compound & symmetry & case & method & result & expt. \\
\hline
CdZnGeSe4 & I-4 & under biaxial strain of -4.5% in the (001) plane & HSE06 & lattice constant a 5.296 Å; lattice constant c 12.39 Å; density 5.411 g/cm³; mean distance to the nearest neighbour 2.409 Å; shortest distance from Ge to its first shell of neighbours 2.355 Å; longest distance from Ge to its first shell of neighbours 2.355 Å & - \\
TaHg3 & P-6m2 & - & PET-OMat-S (machine-learned potential) & formation energy 0.4 eV per atom & - \\
TiS & P-6m2 & - & LDA & computed band gap 0.0 eV & - \\
CoPtNiGa & P4/nmm & - & HISS & density of states within about 0.2 eV of the Fermi level 0.207 states/eV per atom; spin polarisation near the Fermi level -8.15 %; largest spin moment on one atom 1.804 μB & - \\
Co2Cu2Ni & P1 & - & EAM (force field) & volume 11 Å³ per atom & - \\
Zn8Si & I4/mmm & - & r2SCAN & formation energy 0.1 eV per atom & - \\
DyCuNiGe2 & I-4m2 & -4.5% uniaxial deformation along [100] & rMS-RPBEl & density of states within about 0.2 eV of the Fermi level 1.173 states/eV per atom; spin polarisation near the Fermi level -60.55 %; largest spin moment on one atom 4.589 μB & - \\
AgF2H & R-3m & at 4 gigapascals & PBEsol & static dielectric constant 9 & - \\
LiScNbCoCu2Al3 & Pm & - & PBEsol & elastic Debye temperature 375.1 K & - \\
Co2Pt & P-3m1 & +2% biaxial strain in the (0001) plane & r2SCAN & magnetic moment 1.4 μB per atom & - \\
NaAg2AlH6 & Fm-3m & - & PBEsol & volume 10 Å³ per atom & - \\
Al6N2P3As & P3m1 & -1% biaxial strain in the (0001) plane & PBEsol & volume 17 Å³ per atom & - \\
CaPdPtGe2 & I-4m2 & - & PBEsol & volume 18 Å³ per atom & - \\
BaSrTi2O6 & Pmm2 & - & HLE16 & computed smallest direct gap 2.342 eV & BaSrTi2O6 (alloy, Pm-3m): smallest direct gap = 3.96 eV (film, optical transmittance) \\
MgZnSeTe & R3m & - & WC & lowest optical phonon at the zone centre (negative if imaginary) 39.50 cm⁻¹ & - \\
PbHSeBr & P63mc & - & revTPSS & volume 28 Å³ per atom & - \\